Calculated properties

A15 Ta3Au (Pm-3n), -1% biaxial strain in the (111) plane by DFT (PBEsol) → volume 17.2 A^3/atom [experiment: unstrained Ta3Au (Pm-3n): volume 17.78 Å³/atom (diffraction)]
BC3Hf4 (Pm-3m, #221), uniaxially strained by +1.6% along [111] by BLYP → volume 13.5 A^3/atom